First-principles data

| compound | space group | theory | remark | top zone-centre optical mode [cm-1] | experiment |
|---|---|---|---|---|---|
| NiCu₄Si₂S₇ | No. 1 | DFT (r2SCAN) | without LO-TO splitting | 531 | - |
| LaIr2As2 | P4/nmm | DFT (r2SCAN) | without LO-TO splitting | 263 | - |
| C₁₆H₁₀ClN₃O₂Zn | No. 11 | r2SCAN+rVV10 | without LO-TO splitting | 3240 | - |
| vaesite (nickel disulfide) | - | DFT (r2SCAN) | without LO-TO splitting | 496 | highest zone-centre phonon 490 cm⁻¹ (Raman) |